DFT results

r2SCAN+rVV10 gives ZnC₂O₄·4H₂O (space group P3₁21, #152) a hydrostatic pressure coefficient of the energy gap of -44.7 meV/GPa, a calculated V(dE_g/dV) of 0.90 eV, a calculated rate of change of the minimum vertical gap with the natural logarithm of volume of 1.04 eV and a hydrostatic bulk modulus of 20.0 GPa. DFT (r2SCAN) gives Cu6ZnFe2Sn3S12 (space group I-4) a hydrostatic pressure coefficient of the energy gap of 22.4 meV/GPa, a calculated V(dE_g/dV) of -1.70 eV, a normalized volume derivative of the magnetic moment, (V/M)(dM/dV) of 0.18 and a hydrostatic bulk modulus of 76.0 GPa. DFT (r2SCAN) predicts that MgAl3SiO6(BO3) (space group Pnma) has a hydrostatic pressure coefficient of the energy gap of 27.6 meV/GPa, a calculated V(dE_g/dV) of -4.15 eV, a calculated rate of change of the minimum vertical gap with the natural logarithm of volume of -4.15 eV and a hydrostatic bulk modulus of 151 GPa. In the lab, BiS2 (monoclinic high-pressure phase, C2/m) shows a bulk modulus of 35.5 GPa (powder XRD in diamond anvil cell). r2SCAN+rVV10 predicts that bismuth disulfide (space group C2/m, #12) has a hydrostatic pressure coefficient of the energy gap of -65.6 meV/GPa, a calculated V(dE_g/dV) of 1.55 eV and a hydrostatic bulk modulus of 23.6 GPa. r2SCAN+rVV10 predicts that ordered MgTe₀.₂Se₀.₈ (space group P3m1, #156) has a hydrostatic pressure coefficient of the energy gap of 41.9 meV/GPa, a calculated V(dE_g/dV) of -1.99 eV, a calculated rate of change of the minimum vertical gap with the natural logarithm of volume of -1.99 eV and a hydrostatic bulk modulus of 47.5 GPa. r2SCAN+rVV10 predicts that NbCsSBr₄ (space group C2, #5) has a hydrostatic pressure coefficient of the energy gap of -133 meV/GPa, a calculated V(dE_g/dV) of 1.77 eV, a calculated rate of change of the minimum vertical gap with the natural logarithm of volume of 0.77 eV and a hydrostatic bulk modulus of 13.3 GPa. r2SCAN+U predicts that Ba4CaCu2Fe4F28 (space group C2) has a hydrostatic pressure coefficient of the energy gap of -22.1 meV/GPa, a calculated V(dE_g/dV) of 0.96 eV, a calculated rate of change of the minimum vertical gap with the natural logarithm of volume of 0.99 eV, a normalized volume derivative of the magnetic moment, (V/M)(dM/dV) of -0.02 and a hydrostatic bulk modulus of 43.6 GPa. DFT (r2SCAN) predicts that SrVSeO6 (space group P-31c) has a hydrostatic pressure coefficient of the energy gap of 0.8 meV/GPa, a calculated V(dE_g/dV) of -0.09 eV, a calculated rate of change of the minimum vertical gap with the natural logarithm of volume of -0.16 eV, a normalized volume derivative of the magnetic moment, (V/M)(dM/dV) of 0.15 and a hydrostatic bulk modulus of 102 GPa. r2SCAN+rVV10 predicts that Ga₂Ba₃Se₆ (space group C2/c, #15) has a hydrostatic pressure coefficient of the energy gap of -39.8 meV/GPa, a calculated V(dE_g/dV) of 1.30 eV, a calculated rate of change of the minimum vertical gap with the natural logarithm of volume of 1.30 eV and a hydrostatic bulk modulus of 32.8 GPa. DFT (r2SCAN) gives AlInZnO₄ (space group Cmcm, #63) a hydrostatic pressure coefficient of the energy gap of 34.3 meV/GPa, a calculated V(dE_g/dV) of -5.91 eV, a calculated rate of change of the minimum vertical gap with the natural logarithm of volume of -6.20 eV and a hydrostatic bulk modulus of 172 GPa. r2SCAN+rVV10 predicts that C26H20N4O18Tb2 (space group P-1) (remark: 4f levels left out) has a hydrostatic pressure coefficient of the energy gap of -4.0 meV/GPa, a calculated V(dE_g/dV) of 0.09 eV, a calculated rate of change of the minimum vertical gap with the natural logarithm of volume of 0.11 eV and a hydrostatic bulk modulus of 21.7 GPa. DFT (r2SCAN) predicts that DyLiSe₂ (space group R3̄m, #166) (remark: 4f levels left out) has a hydrostatic pressure coefficient of the energy gap of -95.0 meV/GPa, a calculated V(dE_g/dV) of 4.15 eV, a calculated rate of change of the minimum vertical gap with the natural logarithm of volume of 2.22 eV and a hydrostatic bulk modulus of 43.7 GPa. DFT (r2SCAN) predicts that InSbO4 (space group I41md) has a hydrostatic pressure coefficient of the energy gap of 43.8 meV/GPa, a calculated V(dE_g/dV) of -8.06 eV, a calculated rate of change of the minimum vertical gap with the natural logarithm of volume of -8.06 eV and a hydrostatic bulk modulus of 184 GPa. DFT (r2SCAN) gives CuZn₂As₂O₈ (space group P1̄, #2) a hydrostatic pressure coefficient of the energy gap of 8.2 meV/GPa, a calculated V(dE_g/dV) of -0.64 eV, a calculated rate of change of the minimum vertical gap with the natural logarithm of volume of -0.89 eV, a normalized volume derivative of the magnetic moment, (V/M)(dM/dV) of 0.04 and a hydrostatic bulk modulus of 78.1 GPa. Measurements on CrNbO4 (alloy, P42/mnm) find a bulk modulus of 180 GPa. r2SCAN+U predicts that chromium niobate (space group I4₁md, #109) has a hydrostatic pressure coefficient of the energy gap of -9.8 meV/GPa, a calculated V(dE_g/dV) of 2.19 eV, a calculated rate of change of the minimum vertical gap with the natural logarithm of volume of 1.93 eV, a normalized volume derivative of the magnetic moment, (V/M)(dM/dV) of 0.24 and a hydrostatic bulk modulus of 222 GPa. DFT (r2SCAN) gives KEuPO4 (space group Pnma) a hydrostatic pressure coefficient of the energy gap of 15.1 meV/GPa, a calculated V(dE_g/dV) of -1.06 eV, a calculated rate of change of the minimum vertical gap with the natural logarithm of volume of -1.06 eV, a normalized volume derivative of the magnetic moment, (V/M)(dM/dV) of 0.01 and a hydrostatic bulk modulus of 70.2 GPa. DFT (r2SCAN) gives Pd₂TlSe₃ (space group P3̄m1, #164) a hydrostatic pressure coefficient of the energy gap of -308 meV/GPa, a calculated V(dE_g/dV) of 7.53 eV, a calculated rate of change of the minimum vertical gap with the natural logarithm of volume of 3.66 eV and a hydrostatic bulk modulus of 24.5 GPa. r2SCAN+U predicts that NiSn(BO3)2 (space group R-3) has a hydrostatic pressure coefficient of the energy gap of 34.6 meV/GPa, a calculated V(dE_g/dV) of -5.87 eV, a calculated rate of change of the minimum vertical gap with the natural logarithm of volume of -3.91 eV, a normalized volume derivative of the magnetic moment, (V/M)(dM/dV) of -0.03 and a hydrostatic bulk modulus of 170 GPa. DFT (r2SCAN) predicts that LaB₂O₄F (space group Pbca, #61) has a hydrostatic pressure coefficient of the energy gap of 58.0 meV/GPa, a calculated V(dE_g/dV) of -4.76 eV and a hydrostatic bulk modulus of 82.0 GPa. DFT (r2SCAN) gives V₅KS₈ (space group Cm, #8) a hydrostatic pressure coefficient of the energy gap of 0.0 meV/GPa, a calculated V(dE_g/dV) of 0.00 eV, a calculated rate of change of the minimum vertical gap with the natural logarithm of volume of 0.10 eV, a normalized volume derivative of the magnetic moment, (V/M)(dM/dV) of 0.45 and a hydrostatic bulk modulus of 63.5 GPa. DFT (r2SCAN) predicts that kröhnkite-type Na₂Cd(SO₄)₂·2H₂O has a hydrostatic pressure coefficient of the energy gap of 100 meV/GPa, a calculated V(dE_g/dV) of -4.16 eV, a calculated rate of change of the minimum vertical gap with the natural logarithm of volume of -4.75 eV and a hydrostatic bulk modulus of 41.5 GPa. r2SCAN+U+rVV10 gives Mo₂Rb₃Cl₉ (space group P6₃/mmc, #194) a hydrostatic pressure coefficient of the energy gap of -58.7 meV/GPa, a calculated V(dE_g/dV) of 1.04 eV, a calculated rate of change of the minimum vertical gap with the natural logarithm of volume of 1.05 eV, a normalized volume derivative of the magnetic moment, (V/M)(dM/dV) of 0.11 and a hydrostatic bulk modulus of 17.8 GPa. DFT (r2SCAN) predicts that RhMnBaO₆ (space group P312, #149) has a hydrostatic pressure coefficient of the energy gap of -12.0 meV/GPa, a calculated V(dE_g/dV) of 1.16 eV, a calculated rate of change of the minimum vertical gap with the natural logarithm of volume of 0.77 eV, a normalized volume derivative of the magnetic moment, (V/M)(dM/dV) of 0.38 and a hydrostatic bulk modulus of 96.2 GPa. r2SCAN+U predicts that VTiF₆ (space group R3̄, #148) has a hydrostatic pressure coefficient of the energy gap of -39.4 meV/GPa, a calculated V(dE_g/dV) of 0.43 eV, a calculated rate of change of the minimum vertical gap with the natural logarithm of volume of 0.95 eV, a normalized volume derivative of the magnetic moment, (V/M)(dM/dV) of -0.01 and a hydrostatic bulk modulus of 10.9 GPa.